Compound & Symmetry & Method & Result & experiment \\
\hline
Sr3Ga2O6 & I4/mmm & HSE06 & calculated least direct gap 3.62 eV; calculated band gap with spin-orbit coupling 2.90 eV & - \\
Sr$_4$Hf$_3$O$_{10}$ & I4/mmm & HSE06 & calculated least direct gap 5.52 eV & - \\
orthorhombic perovskite lead(II) zirconate & Pbam & HSE06 & calculated least direct gap 3.93 eV; calculated band gap with spin-orbit coupling 3.64 eV; density 8.03 g/cm³; energy above competing phases 44 meV/atom & density 8.3 g/cm³ \\
Rb$_2$CuTaS$_4$ & Fddd & HSE06 & calculated least direct gap 3.59 eV; calculated band gap with spin-orbit coupling 3.39 eV & - \\
AgMg$_2$InSe$_4$ & Cm & r2SCAN & calculated least direct gap 0.59 eV & - \\
strontium metaplumbate & Pnma & HSE06 & calculated least direct gap 2.43 eV & band gap 1.76 eV (optical) \\
Ag$_2$SnSe$_2$S & Cmc2$_1$ & r2SCANh & calculated least direct gap 0.92 eV; density 5.47 g/cm³; energy above competing phases 13 meV/atom & - \\
Cu2CdSiSe4 & Pmn21 & HSE06 & calculated least direct gap 1.58 eV; calculated band gap with spin-orbit coupling 1.54 eV; density 5.32 g/cm³; energy above competing phases -23 meV/atom & - \\
NaCuHfSe$_3$ & Pnma & HSE06 & calculated least direct gap 1.13 eV; calculated band gap with spin-orbit coupling 1.11 eV & NaCuHfSe3 (P21/m): band gap 1.3 eV (powder, diffuse reflectance) \\
calcium tellurite & P2$_1$ & HSE06 & calculated least direct gap 4.72 eV; density 4.05 g/cm³; energy above competing phases 12 meV/atom & - \\
Bi$_3$InSe$_6$ & R3m & HSE06+D3 & calculated least direct gap 0.77 eV; calculated band gap with spin-orbit coupling 0.07 eV; density 7.63 g/cm³; energy above competing phases 2 meV/atom & Bi1.5In0.5Se3 (alloy, R-3m): band gap 0.6 eV (film, optical) \\
petzite AuAg$_{3}$Te$_{2}$ & - & HSE06 & calculated least direct gap 0.59 eV; calculated band gap with spin-orbit coupling 0.45 eV & band gap 0.58 eV (cubic petzite, powder, 300 K, UV-Vis-NIR diffuse reflectance) \\
AlOF & Pnma & HSE06 & calculated least direct gap 7.70 eV; density 3.30 g/cm³; energy above competing phases 33 meV/atom & - \\
scheelite-type yttrium orthoarsenate & I4$_1$/a & HSE06 & calculated least direct gap 6.22 eV; density 5.42 g/cm³; energy above competing phases 20 meV/atom & YAsO4 (chernovite (zircon type), I41/amd): density 4.85 g/cm³ \\
rocksaline MgMoN$_2$ & - & HSE06 & calculated least direct gap 2.38 eV; calculated band gap with spin-orbit coupling 1.26 eV & - \\
CeTh$_3$O$_8$ & R$\bar{3}$m & HSE06 & calculated least direct gap 3.74 eV; calculated band gap with spin-orbit coupling 3.53 eV; density 9.43 g/cm³; energy above competing phases 7 meV/atom & - \\